DFT results

Task: estimate the PBE+SOC result for rhombohedral Sb (+1.5% strain along [0001], no Poisson relaxation).
Answer: calculated VBM–CBM gap 0.00 eV
In the lab, unstrained Sb (amorphous) shows a band gap of 0.1 eV.

Task: estimate the TPSS result for Zr3Si3N8 in R3.
Answer: calculated VBM–CBM gap 2.51 eV

Task: estimate the DFT (PBE) result for YNbO4 in P-4m2.
Answer: calculated VBM–CBM gap 1.70 eV
Measurements on YNbO4 (C2/c) find a band gap of 4.4 eV (transmittance).

Q: What does DFT (PBE) give for NiPd5Ge2Si in Pm (in the PtPd5Ge2Si lattice)?
A: The calculated VBM–CBM gap is 0.00 eV.

Q: What does PBE0@PBE give for ZnSe in P63mc (in the ZnS lattice)?
A: The calculated VBM–CBM gap is 3.67 eV.
Experiment gives unstrained ZnSe (wurtzite, P63mc) a band gap of 2.8 eV (0 K, direct).

Q: What does DFT (PBEsol) give for ordered Hf0.75Ti0.25Si in Cmmm?
A: The calculated VBM–CBM gap is 0.00 eV.

Task: estimate the DFT (r2SCAN) result for MnGeO3 in R3c (remark: not the ground state; doubtful).
Answer: calculated VBM–CBM gap 0.80 eV

Task: estimate the DFT (r2SCAN) result for YScLa2O6 in P-3m1.
Answer: calculated VBM–CBM gap 2.23 eV

Q: What does PBE+D3(BJ) give for ScIn2Sb2As in P-6m2?
A: The calculated VBM–CBM gap is 0.00 eV.

Task: estimate the HSE06+D3(BJ) result for InGa2Al2As5 in I-4m2 (+3% biaxial strain in the (001) plane).
Answer: calculated VBM–CBM gap 1.12 eV

Q: What does optB88-vdW give for CaZrRh2In10 in Pmmm (-2.4% uniaxial strain parallel to [001])?
A: The calculated VBM–CBM gap is 0.00 eV.

Q: What does WC give for a nanosheet of PtSe2 (uniaxial strain of +4% in the sheet plane, transverse to the shortest primitive vector, no Poisson relaxation)?
A: The calculated VBM–CBM gap is 1.17 eV.

Q: What does PW91 give for a nanosheet of Sb2SeTe2 (uniaxial Δa/a_0 = -1%, with a the shortest lattice vector)?
A: The calculated VBM–CBM gap is 0.84 eV.

Task: estimate the PBE0@PBE result for ordered Sn0.5Si0.5O2 in C2.
Answer: calculated VBM–CBM gap 5.43 eV

Task: estimate the revTPSS result for InVP2Br2 in P-6m2.
Answer: calculated VBM–CBM gap 0.00 eV

Task: estimate the HSE06@PBE result for K2ZnSiSe4 in I-4 (in the K2CdSiSe4 lattice).
Answer: calculated VBM–CBM gap 2.83 eV